Simulation summary

According to HSE06, Ca3 N6 W2 (space group I4/mmm, No. 139) (-1.2% equibiaxial strain in (001)) has a volume per atom of 13.3 A^3/atom.

At the r²SCAN level, HfPdNi (space group I4mm) shows a formation enthalpy of -0.57 eV per atom.

According to HISS, ordered Ba0.5Sr0.5CaLa2O5 (space group I422, No. 97) has a computed minimum direct band gap of 5.169 eV.

At the DD-RSH-CAM level, ordered In0.25Al0.75P0.5As0.5 (space group P-4m2, No. 115) (uniaxially strained by -1% along [110]) shows a computed minimum direct band gap of 2.013 eV.

According to AM05, Cd3 Hg3 Se5 Te1 (space group P3m1, No. 156) has a volume per atom of 29.9 A^3/atom.

According to LDA, bismuth oxysulfide (space group Pnnm, No. 58) (remark: doubtful) has a volume per atom of 17.2 A^3/atom.

At the GGA-PBEsol level, Al2 Co1 Ti2 (space group I4mm, No. 107) shows a density of electronic states g(E) within roughly 0.4 eV on either side of the Fermi level of 0.817 states/eV per atom.

At the r²SCAN level, Ag1 Ir1 Sc2 (space group Fm-3m, No. 225) (in the unit cell of Sc2IrCu) shows an electron-phonon interaction constant lambda of 0.194 and an electron mean free path at room temperature of 14.73 nm.

According to GGA-PBEsol, In1 La1 Li2 O4 (space group I-42m, No. 121) (remark: doubtful) has a directionally averaged hole effective mass (harmonic mean) of 2.990 mₑ.

According to TM, Bi1 Hf2 Sb1 Sc2 (space group I4mm, No. 107) has a computed band gap of 0.00 eV.

At the HSE06 level, Li2CdSnS3Se (space group Cm) shows a density ρ of 3.707 g cm⁻³, a nearest-neighbor distance averaged over all atoms of 2.444 angstrom, a lattice parameter a of 8.133 angstrom, a unit-cell edge length b of 8.065 angstrom, a cell length c of 7.019 angstrom and a β (conventional cell) of 125.2 °.

At the GGA-PBEsol level, Mg3NF3 (space group Pm-3m) shows a volume per atom of 10.7 A^3/atom. Experimentally, Mg3NF3 (Pm-3m) has a volume of 10.71 Å³/atom (diffraction).